rVV10 gives GeAs2Te4 [R-3m] an average volume per atom of 29.3 Å³ per atom.
WC predicts that Y3Au2Ag [P4/mmm, tetragonal] has an average volume per atom of 22.6 Å³ per atom.
vdW-DF2 gives Sr3Zn2O5 [Immm, orthorhombic] an average volume per atom of 15.7 Å³ per atom.
OFR2 predicts that Ge4Si3C [P3m1, trigonal] has an average volume per atom of 18.9 Å³ per atom.
rSCAN gives Mg2In [I4/mmm, tetragonal] an average volume per atom of 22.7 Å³ per atom.
TM predicts that ScGaAl2N4 [Cmmm, orthorhombic] ([100] axis strained uniaxially by -1.5%) has an average volume per atom of 9.4 Å³ per atom.
rVV10 gives Ba2CuZn [R3m, rhombohedral] an average volume per atom of 36.9 Å³ per atom.
GGA-PBEsol gives Rb3YI6 [R-3] an average volume per atom of 49.3 Å³ per atom.
PET-OMat-S (machine-learned potential) gives IrCo2Al3 [Cmmm, orthorhombic] an average volume per atom of 12.4 Å³ per atom.
HSE predicts that V2Pt [Fmmm] has an average volume per atom of 13.8 Å³ per atom.
GGA-PBEsol gives TiW4 [R-3m, rhombohedral] an average volume per atom of 15.6 Å³ per atom.
GGA-PBEsol predicts that KInS [P21/m] (+1% biaxial strain in the (001) plane) has an average volume per atom of 29.2 Å³ per atom.
r2SCAN+D4 predicts that AgInGa4Te2S2Se4 [P2, monoclinic] has an average volume per atom of 26.0 Å³ per atom.
r²SCAN predicts that vacancy-ordered double perovskite cesium hexachlorotitanate has an average volume per atom of 30.7 Å³ per atom. Measurements on it find a volume of 29.64 Å³/atom (diffraction).
GGA-PBEsol predicts that LiAs3 [C2/m, monoclinic] has an average volume per atom of 18.8 Å³ per atom.
r²SCAN gives V8Au [I4/mmm, tetragonal] an average volume per atom of 13.7 Å³ per atom.
r2SCAN+D3(BJ)-ATM gives BaSrTlTaO6 [F-43m, cubic] an average volume per atom of 14.6 Å³ per atom.
GGA-PBEsol predicts that In7As2Sb5 [R3m, rhombohedral] has an average volume per atom of 32.8 Å³ per atom.
r²SCAN predicts that LiNi2P2 [I4/mmm] (+4.5% biaxial strain in the (001) plane) has an average volume per atom of 13.5 Å³ per atom. When unstrained LiNi2P2 (I4/mmm) is measured, the volume is 13.04 Å³/atom (diffraction).
GGA-PBEsol predicts that Mg2Cu3Ge [R-3m, rhombohedral] has an average volume per atom of 14.4 Å³ per atom.
PET-OMat-S (machine-learned potential) predicts that GeSi3 [P2/m, monoclinic] has an average volume per atom of 21.1 Å³ per atom.
GGA-PBEsol gives Sc2RuIn [P4/mmm, tetragonal] (P = 1.5 GPa) an average volume per atom of 18.6 Å³ per atom. As measured, Sc2RuIn (P4/mmm) at ambient pressure has a volume of 19.23 Å³/atom (293 K, diffraction).
DFT-LDA predicts that Nb2In [I4/mmm, tetragonal] has an average volume per atom of 18.6 Å³ per atom.
r²SCAN predicts that BeZn3SeTe2S [Pmm2, orthorhombic] has an average volume per atom of 23.2 Å³ per atom.
HSE predicts that NaLiTeO4 [I-4, tetragonal] has an average volume per atom of 16.5 Å³ per atom.
PET-MAD-S 1.6 (machine-learned potential) gives InGaAlBAs4 [I-4] an average volume per atom of 21.4 Å³ per atom.
PET-MAD-S 1.6 (machine-learned potential) gives Ge5Si [I-4m2, tetragonal] (-0.8% isotropic strain within the (001) plane) an average volume per atom of 22.2 Å³ per atom.
GGA-PBEsol gives Ca3PbO5 [P-43m, cubic] an average volume per atom of 16.1 Å³ per atom.
r²SCAN predicts that SrAuCuSi2 [I-4m2, tetragonal] ([001] axis strained uniaxially by +0.8%) has an average volume per atom of 18.6 Å³ per atom.
GGA-PBEsol predicts that VInF3 [Pm-3m, cubic] has an average volume per atom of 14.2 Å³ per atom.
optB86b-vdW predicts that rhombohedral BaTiO3 [R3m] (+1.5% uniaxial strain along [11-20]) has an average volume per atom of 13.0 Å³ per atom. As measured, unstrained BaTiO3 (R3m) has a volume of 12.85 Å³/atom (diffraction).
r²SCAN gives HfPtSi [F-43m, cubic] (P = 5 GPa) an average volume per atom of 18.1 Å³ per atom. When HfPtSi (Pnma) at ambient pressure is measured, the volume is 15.91 Å³/atom (diffraction).